First-principles data

Formula  Symmetry  Theory  V/N [Å^3/atom]  experiment
rocksalt CeN  -  rev-vdW-DF2  15.9  volume 15.73 Å³/atom (diffraction)
rocksalt LiI  -  rev-vdW-DF2  26.5  volume 27.00 Å³/atom (diffraction)
rock-salt AgCl  Fm-3m  LAK  22.9  volume 21.33 Å³/atom (diffraction)
DyVO4  I41/amd  optB86b-vdW  13.3  volume 13.42 Å³/atom (diffraction)